Simulation summary

Experimentally, unstrained C (diamond, Fd-3m) has a band gap of 5.4 eV (298 K). rev-vdW-DF2 gives C in R3̄m, rhombohedral (ε_biax = +2.4% in the (0001) plane, all other strains zero) a calculated bandgap of 0.00 eV.

PBEsol gives As₂B₂GaSb in I4̄m2, tetragonal a G_Hill of 72.55 GPa, a Young's modulus E in the Hill approximation of 174.7 GPa, a stiffness matrix element C11 of 205.0 GPa, a stiffness matrix element C12 of 24.84 GPa, a stiffness matrix element C13 of 61.00 GPa and a stiffness matrix element C33 of 183.1 GPa.

In experiments on unstrained GaSb (F-43m), the band gap is 0.67 eV. PBE0 gives zinc-blende GaSb in F-43m (-3% uniaxial strain along [001], other dimensions held) a calculated min. direct gap of 1.768 eV.

r2SCAN gives alpha-Hf (shear strain of +1.5% between the [0001] and [112̄0] directions) (remark: without LO-TO splitting) a highest Γ-point phonon frequency of 96 cm^-1.

PBEsol gives ScAlRh2 in P4/mmm a bulk modulus B of 180 GPa.

When unstrained Ag (Fm-3m) is measured, the resistivity is 1.6 μΩ cm (300 K). PBEsol predicts that 3C-Ag (under biaxial strain of +0.75% in the (001) plane) has a resistivity ρ at 300 K of 1.7 μΩ cm.

LAK predicts that K2PtBr4 in P4/mmm (-2% biaxial strain in the (001) plane) has a strain energy per atom of 3.565 meV atom⁻¹ and an avg. in-plane stress (+ = tension) of -0.839 GPa.

mBJ gives Pb2CdTe3 in P-3m1 a directional harmonic mean hole mass ⟨1/mh*⟩⁻¹ of 0.423 m_0.